First-principles data

At the HSE06 level, SrBeF4 (P21/c) shows a calculated smallest valence-to-conduction band separation at the same k-point of 10.08 eV.
At the HSE06 level, trigonal Mn₂TiO₆ (P-31m, #162) shows a calculated smallest valence-to-conduction band separation at the same k-point of 3.04 eV.
At the HSE06 level, BaTe3O7 (P21/c) shows a calculated smallest valence-to-conduction band separation at the same k-point of 4.45 eV.
According to HSE06, MgSn2O5 (Cc) has a calculated smallest valence-to-conduction band separation at the same k-point of 3.83 eV.
At the HSE06 level, SrAs2S4 (P1) shows a calculated smallest valence-to-conduction band separation at the same k-point of 2.19 eV.
At the r²SCANh level, monoclinic LiSr₂InB₄O₁₀ (P2₁/c, #14) shows a calculated smallest valence-to-conduction band separation at the same k-point of 5.68 eV, a ρ of 4.09 g/cm^3 and a decomposition energy ΔEd (compound minus competing phases) of 7 meV/atom.
At the HSE06 level, CuCo4InS8 (F-43m) shows a calculated smallest valence-to-conduction band separation at the same k-point of 2.15 eV.
At the r²SCAN+U level, triclinic Ca₂La₈Cr₅Ti₅O₃₀ (P-1, #2) shows a calculated smallest valence-to-conduction band separation at the same k-point of 0.73 eV.
According to HSE06, Suzuki-type Na₆MgBr₈ has a calculated smallest valence-to-conduction band separation at the same k-point of 5.48 eV and a calculated band gap including spin-orbit coupling of 5.29 eV.
According to r²SCAN+U, triclinic CrHf₂O₆ (P-1, #2) has a calculated smallest valence-to-conduction band separation at the same k-point of 0.30 eV.
At the r²SCANh level, triclinic Gd₃CuO₆ (P-1, #2) shows a calculated smallest valence-to-conduction band separation at the same k-point of 2.21 eV, a ρ of 7.88 g/cm^3 and a decomposition energy ΔEd (compound minus competing phases) of 24 meV/atom.
According to HSE06, trigonal K₂TiF₆ (P-3m1, #164) has a calculated smallest valence-to-conduction band separation at the same k-point of 7.26 eV, a ρ of 2.93 g/cm^3 and a decomposition energy ΔEd (compound minus competing phases) of 11 meV/atom. In experiments on K2TiF6 (P-3m1), the density is 3.012 g/cm³ (relative density).
According to HSE06, α-Mg₃N₂ has a calculated smallest valence-to-conduction band separation at the same k-point of 2.78 eV. Measurements on it find a band gap of 2.8 eV (anti-bixbyite).
At the HSE06 level, tetragonal Sr₃Ge₂O₇ (I4/mmm, #139) shows a calculated smallest valence-to-conduction band separation at the same k-point of 4.00 eV, a calculated band gap including spin-orbit coupling of 3.44 eV, a ρ of 5.95 g/cm^3 and a decomposition energy ΔEd (compound minus competing phases) of 101 meV/atom.
According to HSE06, monoclinic BaAgBiSe₃ (P2₁/c, #14) has a calculated smallest valence-to-conduction band separation at the same k-point of 2.23 eV, a ρ of 6.67 g/cm^3 and a decomposition energy ΔEd (compound minus competing phases) of 1 meV/atom.
According to HSE06, Ag2In2SiSe6 (Cc) has a calculated smallest valence-to-conduction band separation at the same k-point of 1.42 eV. In experiments on it, the optical gap is 1.72 eV (single crystal, 200 K).
At the HSE06 level, orthorhombic TlNbTeO₆ (Ima2, #46) shows a calculated smallest valence-to-conduction band separation at the same k-point of 4.45 eV and a calculated band gap including spin-orbit coupling of 4.17 eV.
According to r²SCANh, monoclinic In₂Ti₂O₇ (C2/m, #12) has a calculated smallest valence-to-conduction band separation at the same k-point of 4.70 eV, a ρ of 4.86 g/cm^3 and a decomposition energy ΔEd (compound minus competing phases) of 32 meV/atom.
At the HSE06 level, tetragonal ordered CaSn₀.₅Ge₀.₅N₂ (I-42m, #121) shows a calculated smallest valence-to-conduction band separation at the same k-point of 2.09 eV.
At the r²SCAN+U level, mullite-type Bi₂Fe₄O₉ shows a calculated smallest valence-to-conduction band separation at the same k-point of 2.61 eV and a calculated band gap including spin-orbit coupling of 2.54 eV. In experiments on Bi2Fe4O9 (Pbam), the band gap is 2.1 eV (approximate value). In experiments on Bi2Fe4O9 (Pbam), the smallest direct gap is 2.8 eV (film, optical).
According to HSE06, K4BeAs2 (R-3m) has a calculated smallest valence-to-conduction band separation at the same k-point of 1.54 eV, a calculated band gap including spin-orbit coupling of 1.46 eV, a ρ of 2.16 g/cm^3 and a decomposition energy ΔEd (compound minus competing phases) of -54 meV/atom.
According to HSE06, tetragonal Sr₂LaAgF₈ (I4/mmm, #139) has a calculated smallest valence-to-conduction band separation at the same k-point of 5.61 eV.
At the r²SCAN+rVV10 level, triclinic Sr₂Bi₄Ti₅O₁₈ (P1, #1) shows a calculated smallest valence-to-conduction band separation at the same k-point of 2.72 eV.
According to HSE06, monoclinic SrZnB₂O₅ (C2, #5) has a calculated smallest valence-to-conduction band separation at the same k-point of 6.00 eV, a ρ of 3.90 g/cm^3 and a decomposition energy ΔEd (compound minus competing phases) of 24 meV/atom.
According to HSE06, tetragonal Li₂SrSiTe₄ (I-42m, #121) has a calculated smallest valence-to-conduction band separation at the same k-point of 1.32 eV.
According to HSE06, hexagonal Al₂C (P6₃/mmc, #194) has a calculated smallest valence-to-conduction band separation at the same k-point of 1.16 eV.
At the HSE06 level, monoclinic SrAl₂O₄ (P2₁/c, #14) shows a calculated smallest valence-to-conduction band separation at the same k-point of 6.16 eV and a calculated band gap including spin-orbit coupling of 6.16 eV. In the lab, SrAl2O4 (P21) shows an optical gap of 6.5 eV (onset of fundamental absorption in VUV spectra) and a band gap of 6.5 eV.
According to HSE06, rhombohedral Rb₂Sn₂O₃ (R-3m, #166) has a calculated smallest valence-to-conduction band separation at the same k-point of 1.65 eV.
At the HSE06 level, rhombohedral Ca₃Al₂O₆ (R3, #146) shows a calculated smallest valence-to-conduction band separation at the same k-point of 5.25 eV.
According to HSE06, orthorhombic MgCd₂S₃ (Cmc2₁, #36) has a calculated smallest valence-to-conduction band separation at the same k-point of 2.94 eV.
At the HSE06 level, tetragonal AgCuCdSiSe₄ (I-4, #82) shows a calculated smallest valence-to-conduction band separation at the same k-point of 1.37 eV.
At the HSE06 level, triclinic CaSi₂O₅ (P-1, #2) shows a calculated smallest valence-to-conduction band separation at the same k-point of 7.18 eV.